First-principles data

Measurements on unstrained SnS (Pnma) find a volume of 24.54 Å³/atom (diffraction). Calculations on alpha-tin(II) sulfide [Pnma, #62] (under biaxial strain of +1% in the (100) plane) with LDA yield an atomic volume of 23.3 Å³/atom.
With PBEsol, we obtain for ZrTiNbN3 [I4mm] (remark: doubtful: it relaxed to a cell whose proportions differ from the given one's by over 8%) an atomic volume of 10.6 Å³/atom.